Calculated properties

crystal; space group; system; theory; remark; result; lab value
InSb; P3m1, #156; In-site Sc (ScIn), 1/18 substitution; DFT-HSE06; -; "calculated largest spacing between adjacent energy levels near the Fermi level 0.629 eV; calculated HOMO-LUMO gap 0.629 eV"; undoped InSb (sphalerite, F-43m): band gap 0.18 eV (at Γ)
Sc5ZrSb6(010) slab; C2/m, #12; slab thickness = 12.3 Å; DFT-HSE06; -; calculated band-gap energy 0.00 eV; -
Nb4Mo(110) slab; I4/m, #87; slab thickness = 15.4 Å; DFT-PBEsol; -; mean density of states in a window of roughly ±0.2 eV centred on EF 1.040 states/eV per atom; -
BaPb2C2O6F2; R-3m, #166; two-dimensional structure, 2-layer stack; BEEF-vdW; -; conduction band minimum below the vacuum level 1.89 eV; -
InSb2Te4; R-3m, #166; two-dimensional structure, 2-layer stack; DFT (LDA); doubtful; cleaving energy 0.46 J m⁻²; -
Hf3TiGa2Si4; Cm; -; DFT-PBEsol; -; volume 16.1 Å3/atom; -
CaCuSb; P63/mmc; -; MACE-MPA-0 (machine-learned potential); -; volume 23.6 Å3/atom; volume 23.29 Å³/atom (diffraction)
Mg5AgIn4; P4/mmm, #123; -; DFT (LDA); doubtful: it includes the strain energy of another functional's geometry; heat of formation -0.16 eV/atom; -
V8Ru; I4/mmm, #139; -; HISS; -; mean density of states in a window of roughly ±0.2 eV centred on EF 0.917 states/eV per atom; -
MoP2; Cmc2_1, #36; Mo-site Ti (TiMo), 1/12 substitution; DFT-HSE06; -; mean density of states in a window of roughly ±0.4 eV centred on EF 0.142 states/eV per atom; -
TiV2Mn; Immm, #71; -; HSE12s; -; "mean density of states in a window of roughly ±0.2 eV centred on EF 0.688 states/eV per atom; average band velocity magnitude at EF 3.777 10⁵ m/s"; -
B82-Zr2Al; -; -; DFT (LDA); -; heat of formation -0.38 eV/atom; -